Calculated properties

When RbInS2 (space group I4/mcm, no. 140) is calculated with PET-OMAD-S (machine-learned potential), the atomic volume is 27 Å^3/atom. Experimentally, RbInS2 (C2/c) has a volume of 29.33 Å³/atom (diffraction).
We ran MACE-MPA-0 (machine-learned potential) on Ba2Mg2P2O (space group I4/mmm) (remark: without LO-TO splitting) and found that its ω_max(Γ) is 274 cm^-1.
We ran SOGGA11 on MgTiPtPd (space group F-43m, no. 216) and found that its K0 is 140 GPa.
We ran DFT (PBEsol) on ordered PdGe0.4Si0.6 (space group P4/mmm, no. 123) (on the lattice of Ru5Ge2Si3) and found that its electron-phonon resistivity at 300 K is 12 μΩ cm.
We ran MVS on CsLiCdO2 (space group P3m1, no. 156) and found that its me* is 0.36 m0.
We ran HISS on ScAgZn2 (space group F-43m, no. 216) and found that its N(E) within ~0.2 eV of EF is 0.331 states/eV per atom, its Fermi velocity averaged over the Fermi surface is 7.527 10⁵ m/s, its Hill-averaged shear modulus GH is 32.26 GPa, its Young's modulus (Voigt–Reuss–Hill average) is 86.36 GPa, its elastic modulus C11 is 108.3 GPa and its elastic modulus C12 is 79.64 GPa.
When Nb3RuCN2 (space group Immm, no. 71) is calculated with DFT (PBEsol), the minimum optical phonon frequency ω_min at the Γ point (imaginary modes negative) is -92.68 cm^-1.
We ran DFT (r2SCAN) on antifluorite Li2O (+1.5% uniaxial strain along [001]) and found that its energy difference ΔE with respect to the unstrained lattice is 1.189 meV per atom and its tension-positive uniaxial stress is 3.182 GPa.